Computed values

Calculations on Mn2SrTe3 (P-3m1) with r²SCAN (remark: not the ground state) yield a formation energy per atom of -0.96 eV atom⁻¹.
With r²SCAN, we obtain for Mg2HgS2Se (P3m1) (remark: without LO-TO splitting) a highest phonon wavenumber at q = 0 (without LO–TO splitting) of 342 cm⁻¹.
Calculations on Al2LaBaO6 (P4/mmm) with DFT-LDA (remark: doubtful: it includes the strain energy of another functional's geometry) yield a formation energy per atom of -3.39 eV atom⁻¹.
Calculations on ZnNi2Ti3 (P4/mmm) (under +0.75% shear between [001] and [110]) with PET-OMat-S (machine-learned potential) yield a total energy per atom referenced to zero strain of 0.141 meV/atom and a shear stress of 0.413 GPa.
With evGW0@r²SCAN, we obtain for Cs3H2F (I4/mmm) (remark: doubtful: differences from other cells or methods may come from unequal k-meshes, smearings or other settings) an E_onset (α = 10 μm⁻¹) of 5.357 eV.
With GGA-PBEsol, we obtain for Li5AgCu (Imm2) (remark: without LO-TO splitting) a highest phonon wavenumber at q = 0 (without LO–TO splitting) of 408 cm⁻¹.
With WC, we obtain for In2Sc6N (Fm-3m) a calculated electronic band gap of 0.00 eV.
Calculations on BiAg6SbS4Se4 (P1) with GGA-PBEsol yield a calculated electronic band gap of 0.00 eV.
With optB88-vdW, we obtain for RbF5 (I41/amd) a cell volume per atom of 15.6 Å^3/atom.
Calculations on AgIn3Sb3 (I4mm) (at 1.5 GPa) with PET-MAD-S 1.6 (machine-learned potential) (remark: doubtful: it relaxed to a cell whose proportions differ from the given one's by over 8%) yield a cell volume per atom of 24.7 Å^3/atom.
Measurements on InAsO4 (phase not stated) find a formation enthalpy of -233.8 kcal/mol (298 K). With vdW-DF-cx, we obtain for InAsO4 (P21/c) (remark: doubtful: it includes the strain energy of another functional's geometry) a formation energy per atom of -1.25 eV atom⁻¹.
With r²SCAN, we obtain for Pd2Pt2Al (I4/mmm) a cell volume per atom of 14.7 Å^3/atom.
Calculations on TaBi2NaO6 (R3) (R3-ordered, unlike-pair fraction 46%) with GGA-PBEsol yield a cell volume per atom of 14.4 Å^3/atom.
Calculations on Hg2Au2Mg3Sb4 (P-3m1) with MVS (remark: doubtful: the average over energy may be far from the value at the Fermi level itself, and can even change the other way) yield an average DOS within approximately ±0.4 eV of the Fermi level of 0.231 states/eV per atom.
Calculations on a sheet of BiOI with r²SCAN yield an EA of 4.71 eV.
Calculations on H4MnO2F2 (C2/m) (in the unit cell of H4CuO2F2) with HSE yield a largest local spin magnetic moment μ_spin of 4.130 μB and a median optical excitation energy of 16.87 eV.
With GGA-PBEsol, we obtain for Fe5Hf4Sc (P4/mmm) (in the unit cell of ScTa4Fe5) an average DOS within approximately ±0.2 eV of the Fermi level of 0.318 states/eV per atom.
With GGA-PBEsol, we obtain for Ca2TeF2 (P-3m1) (ε_biax = -1.5% in the (11-20) plane) a total energy per atom referenced to zero strain of 2.992 meV/atom and an average in-plane stress (tensile positive) of -1.595 GPa.
Experiment gives Cu2CdSnS4 (stannite, I-42m) a band gap of 1.29 eV (direct). Calculations on Cu2CdSnS4 (Fmm2) with evGW0@r²SCAN yield a calculated electronic band gap of 0.45 eV.
With GGA-PBEsol, we obtain for AuAlGeSe4 (I-4) (on the lattice of AuAlSiSe4) a direction-averaged hole mass mh (harmonic mean) of 0.215 m₀, an isotropic shear modulus μ (Hill approximation) of 21.45 GPa, a VRH Young's modulus of 55.81 GPa, an elastic tensor component C11 of 63.64 GPa and an elastic tensor component C12 of 35.43 GPa.
As measured, Se (P21/c) at ambient pressure has a volume of 30.13 Å³/atom (diffraction). Calculations on Se (Pm-3m) (under 1.5 GPa) with HSE12s yield a cell volume per atom of 21.0 Å^3/atom.
With GGA-PBEsol, we obtain for CuCd5 (Cmmm) a total-energy difference E − E_P4/mmm of 24.56 meV/atom.
With PET-OMat-S (machine-learned potential), we obtain for PbFeTi (P63/mmc) (remark: not the ground state; without LO-TO splitting) a highest phonon wavenumber at q = 0 (without LO–TO splitting) of 242 cm⁻¹.
With HSE, we obtain for LiCa2RuO6 (I4/m) a formation energy per atom of -1.75 eV atom⁻¹.
With r²SCAN, we obtain for Ag2TlCsBr4 (I222) a cell volume per atom of 35.7 Å^3/atom.
Calculations on LaTiSc2O6 (R3) with r²SCAN+rVV10 yield a calculated electronic band gap of 0.00 eV.
Calculations on TiCr2NiO6 (R3) with r²SCAN yield a direction-averaged hole mass mh (harmonic mean) of 4.253 m₀, an isotropic shear modulus μ (Hill approximation) of 104.8 GPa, a VRH Young's modulus of 271.7 GPa, an elastic tensor component C11 of 365.2 GPa, an elastic tensor component C12 of 161.9 GPa and an elastic tensor component C13 of 157.0 GPa.
Calculations on Rb5LiSbAs (R3m) with LAK (remark: doubtful: it includes the strain energy of another functional's geometry) yield a formation energy per atom of -0.46 eV atom⁻¹.
Calculations on Ge7Si2C (R3m) with r²SCAN yield a formation energy per atom of 0.28 eV atom⁻¹.
With GGA-PBEsol, we obtain for NbLuSe4 (C2/c) (ε_biax = +0.5% in the (001) plane) a calculated electronic band gap of 0.00 eV.
Calculations on ordered Nb0.8Ta0.2W (P4/mmm) with GGA-PBEsol yield an average DOS within approximately ±0.2 eV of the Fermi level of 0.643 states/eV per atom.
Calculations on Pt3CoGe4 (Pm) with r²SCAN yield a ρ of 12.54 g/cm³, a ⟨dNN⟩ of 2.428 Å, a lattice constant a of 5.561 Å, a b lattice parameter of 3.640 Å, a c-axis lattice parameter of 6.113 Å and an interaxial angle β in the conventional cell of 90.16 deg.